Calculated properties

In experiments on AlSb (F-43m), the cohesive energy is 3.6 eV per atom. At the AFQMC level, AlSb (P4$_2$/mnm) shows a cohesive energy of 3.402 eV/atom. At the SevenNet-l3i5 (machine-learned potential) level, Ti$_4$ZrCu (P4/mmm) (remark: doubtful: it relaxed to a cell whose proportions differ from the given one's by over 8%) shows a ΔE$_f$ of -0.05 eV/atom. According to HSE06, TaW3Mo4 (Pmmm) (remark: doubtful) has an average DOS within approximately ±0.2 eV of the Fermi level of 0.432 states/eV per atom. At the PBEsol level, Ca$_9$Te$_2$Se (C2/m) (remark: without LO-TO splitting) shows a highest-frequency Γ mode without LO–TO splitting of 191 cm^-1. At the PBEsol level, Ti2SbP (P63/mmc) shows a cell volume per atom of 17.5 Å³ per atom. At the r2SCAN level, In$_4$Te$_3$ (R$\bar{3}$m) shows a lowest ω$_{opt}$(Γ) (< 0 if imaginary) of 45.55 cm^-1. According to HISS, Ba$_2$Y$_2$LiAg$_3$ (I4mm) (-1.5% strain applied along the [001] axis) has a cell volume per atom of 29.6 Å³ per atom. Experiment gives unstrained BaMnGe (P4/nmm) an ordered moment of 3.7 μB (powder, for Mn, neutron diffraction). According to r2SCAN+rVV10, BaMnGe (P4/nmm) (biaxial ε$_∥$ = -2%, (100) plane) has an average DOS within approximately ±0.2 eV of the Fermi level of 0.575 states/eV per atom, a near-E$_F$ spin polarization of -1.83 %, a largest local spin magnetic moment μ$_{spin}$ of 4.088 μ_B, an energy difference ΔE with respect to the unstrained lattice of 4.340 meV/atom and a mean in-plane stress (negative in compression) of -1.157 GPa.